| crystal | space group | system | lab value | method | remark | result |
|---|---|---|---|---|---|---|
| La2YLuO6 | Pm | +1.5% uniaxial strain along [100] | - | PBE | - | lattice parameter a 6.026 Å; b-axis lattice constant 3.773 Å; unit-cell parameter c 6.598 Å; mass per unit volume 7.059 g/cm^3; average nearest-neighbor distance 2.266 Å; distance from lutetium to the closest atom in its first coordination shell 2.177 Å |
| BiSb3Se3Te3 | - | sheet | - | PBEsol | - | reciprocal of the direction-averaged inverse hole effective mass 0.448 m_0 |
| orthorhombic TaIrO4 | Pmn2_1, #31 | - | - | r2SCAN | - | DOS near E_F (about ±0.4 eV) 0.326 states/eV per atom |
| ThGa2 | I41/amd | - | - | PBEsol | without LO-TO splitting | ω_max(Γ) 269 cm⁻¹ |
| hexagonal Ge2Sb2Te5 | P-3m1, #164 | +3.6% shear strain between [0001] and [1-100] | - | rev-vdW-DF2 | - | average nearest-neighbor distance 2.973 Å; distance from germanium to the closest atom in its first coordination shell 2.951 Å; maximum distance from Ge to its first-shell neighbors 3.018 Å |
| orthorhombic TiSiO4 | Cmmm, #65 | - | - | PBEsol | - | electron effective mass 0.81 m_0 |
| hexagonal BAs | P6_3/mmc, #194 | +1% biaxial strain in the (0001) plane | - | GFN1-xTB (tight binding) | - | E_strained − E_unstrained 5.734 meV atom⁻¹; average in-plane normal stress (+ tensile, − compressive) 5.225 GPa |
| orthorhombic Mg3PAs | Pmm2, #25 | - | - | r2SCAN | - | electron effective mass 0.37 m_0 |
| trigonal Si3C | P3m1, #156 | +0.8% biaxial strain in the (0001) plane | - | r2SCAN | - | ε_zz (z normal to the (0001) plane) -0.236 % |
| monoclinic ZrO2 | P21/c | - | - | BLYP | - | electron effective mass 1.48 m_0 |
| 3R-MoS2 | R3m, #160 | +1.5% biaxial strain in the (0001) plane | unstrained MoS2 (R3m): volume = 17.73 Å³/atom (diffraction) | GFN1-xTB (tight binding) | doubtful: it relaxed to a cell whose proportions differ from the given one's by over 8% | cell volume per atom 18.2 Å3/atom |
| rhombohedral ZnRuP2 | R3m, #160 | - | - | PBEsol | - | formation energy -0.02 eV atom⁻¹ |